We ran PBEsol on NbAs2 in C2/m (started as C2/m) and found that its average volume per atom is 17.7 A^3/atom. When NbAs2 (C2/m) is measured, the volume is 18.01 Å³/atom (295 K, diffraction).
When ordered PbZr$_{0.5}$Hf$_{0.5}$O$_{3}$ in P4/mmm, #123 (P = 3 GPa) is calculated with PBE, the average volume per atom is 14.2 A^3/atom.
We ran MACE-MPA-0 (machine-learned potential) on CoNiGeSi in Pm, #6 and found that its average volume per atom is 12.6 A^3/atom.
We ran PBEsol on ZnTe in F$\bar{4}$3m, #216 (biaxial ε$_{∥}$ = +1.6%, (001) plane) and found that its average volume per atom is 28.3 A^3/atom. Measurements on unstrained ZnTe (F-43m) find a volume of 28.22 Å³/atom (diffraction).
We ran SevenNet-l3i5 (machine-learned potential) on AlB2-type TiB2 in P6/mmm and found that its average volume per atom is 8.6 A^3/atom. Experimentally, it has a volume of 8.59 Å³/atom (diffraction).
We ran PBEsol on tetragonal SnTiO$_{3}$ in P4mm, #99 and found that its average volume per atom is 12.9 A^3/atom.
When zincblende ZnSe is calculated with WC, the average volume per atom is 22.3 A^3/atom. As measured, it has a volume of 22.55 Å³/atom (diffraction).
We ran SevenNet-l3i5 (machine-learned potential) on tetragonal BaTiO3 in P4mm and found that its average volume per atom is 13.5 A^3/atom. Experiment gives it a volume of 12.85 Å³/atom (diffraction).
We ran PET-OMAD-S (machine-learned potential) on ReAl$_{6}$ in Cmcm, #63 (under uniaxial strain of +2.4% in the [100] direction) and found that its average volume per atom is 16.3 A^3/atom.
We ran revTPSS on ordered LiTa$_{0.5}$Nb$_{0.5}$O$_{3}$ in R$\bar{3}$, #148 and found that its average volume per atom is 10.8 A^3/atom.
When PtCoAl in P3m1 is calculated with PBE, the average volume per atom is 13.6 A^3/atom.
We ran PBEsol on YCd$_{3}$ in Fm$\bar{3}$m, #225 (P = 3 GPa) and found that its average volume per atom is 20.9 A^3/atom. In the lab, YCd3 (Fm-3m) at ambient pressure shows a volume of 25.45 Å³/atom (diffraction).